[MACE-MPA-0 (machine-learned potential)] TaPt₂ (Cmcm): volume = 16.3 Å³ per atom [expt.: volume = 15.90 Å³/atom (diffraction)]